DFT results

## theta-tantalum nitride, +1% equibiaxial strain in (0001)
DFT-PBEsol results
density of states within about 0.2 eV of the Fermi level: 0.037 states/eV per atom
energy relative to the unstrained cell: 5.263 meV/atom
mean in-plane stress, positive in tension: 7.965 GPa

## CoPd (space group P-6m2)
rSCAN results
density of states within about 0.2 eV of the Fermi level: 0.886 states/eV per atom
mean Fermi velocity: 3.813 10⁵ m/s
spin polarisation near the Fermi level: -71.98 %
largest spin moment on one atom: 2.129 μB
observed: Co0.5Pd0.5 (alloy, Fm-3m): ordered moment = 1.97 μB (for Co, magnetic diffuse neutron scattering)

## Cr3GaP (space group P-421m)
r2SCAN+rVV10 results
density of states within about 0.2 eV of the Fermi level: 0.322 states/eV per atom

## Sn2FeNbO6 (space group P4/mmm)
DFT-PBE results
density of states within about 0.2 eV of the Fermi level: 0.336 states/eV per atom
spin polarisation near the Fermi level: -53.11 %
largest spin moment on one atom: 2.840 μB

## bcc niobium, +1% equibiaxial strain in (001)
DFT-PBE results
density of states within about 0.2 eV of the Fermi level: 1.569 states/eV per atom
mean Fermi velocity: 5.396 10⁵ m/s
energy relative to the unstrained cell: 2.376 meV/atom
mean in-plane stress, positive in tension: 2.192 GPa

## ZrSiGe2 (space group P3m1)
WC results
density of states within about 0.2 eV of the Fermi level: 0.491 states/eV per atom
mean Fermi velocity: 2.056 10⁵ m/s

## vanadium dioxide (space group I41/amd)
DFT-PBEsol results
density of states within about 0.2 eV of the Fermi level: 0.627 states/eV per atom
spin polarisation near the Fermi level: 94.83 %
largest spin moment on one atom: 1.049 μB

## NbMo (space group Cmmm), [010]–[001] shear strain: +3.6%
RPBE results
density of states within about 0.2 eV of the Fermi level: 0.627 states/eV per atom
mean Fermi velocity: 7.580 10⁵ m/s

## HfZrVN3 (space group P3m1), -2.4% equibiaxial strain in (0001)
DFT-PBEsol results
remark: doubtful
density of states within about 0.2 eV of the Fermi level: 0.454 states/eV per atom
energy relative to the unstrained cell: 18.00 meV/atom
mean in-plane stress, positive in tension: -11.60 GPa

## GeSi3C6 (space group Cm), +2.4% biaxial strain in the (010) plane
r2SCAN+D3(BJ) results
density of states within about 0.2 eV of the Fermi level: 0.143 states/eV per atom

## Fe2Pb (space group P63/mmc)
BLYP results
density of states within about 0.2 eV of the Fermi level: 0.994 states/eV per atom
spin polarisation near the Fermi level: -60.79 %
largest spin moment on one atom: 2.570 μB

## HfWSi2 (space group P4/mmm)
DFT-PBE results
density of states within about 0.2 eV of the Fermi level: 0.624 states/eV per atom
mean Fermi velocity: 3.826 10⁵ m/s